{"formula": "InAlSc4N6", "sg": "C2, #5", "xc": "GGA-PBE", "mean electronic relative permittivity": 9.047}
{"formula": "beta-Ga2O3", "sg": "C2/m", "case": "(100) surface, 18.2 Å film", "xc": "GGA-PBE", "surface energy [J/m²]": 0.47}
{"formula": "W5NbTa2C2N6", "sg": "I4mm, #107", "xc": "PET-OMAD-S (machine-learned potential)", "remark": "doubtful: it relaxed to a cell whose proportions differ from the given one's by over 8%", "bulk modulus [GPa]": 318}
{"formula": "B2 AlCo", "sg": "Pm-3m, #221", "case": "neutral Co antisite on the Al site, supercell size: 32 atoms", "xc": "r²SCAN", "mean outward shift of the defect site's first shell of neighbours [Å]": -0.017, "largest shift of a host atom [Å]": 0.017}
{"formula": "orthorhombic GeS", "case": "two-dimensional crystal, 3-layer", "measured": "GeS (Pnma): electron affinity = 4.11 eV (photoemission ionisation energy minus band gap)", "xc": "optB88-vdW", "electron affinity [eV]": 3.74}
{"formula": "Si8C7Ge", "sg": "Pm", "case": "B substituting for C (site 7 of 7), 7.14% B", "xc": "r²SCAN", "density of states within about 0.4 eV of the Fermi level [states/eV per atom]": 0.028}
{"formula": "Bi2InSbS2Te4", "case": "neutral Bi-on-Te antisite (site 4 of 4) in a sheet, 20-atom cell", "xc": "LAK", "remark": "doubtful", "ionization energy [eV]": 5.05}
{"formula": "AlPt2Co3", "sg": "P2/m, #10", "xc": "GGA-PBE", "lattice constant a [Å]": 5.852, "lattice constant b [Å]": 3.767, "lattice constant c [Å]": 7.432, "β of the conventional cell [°]": 107.1}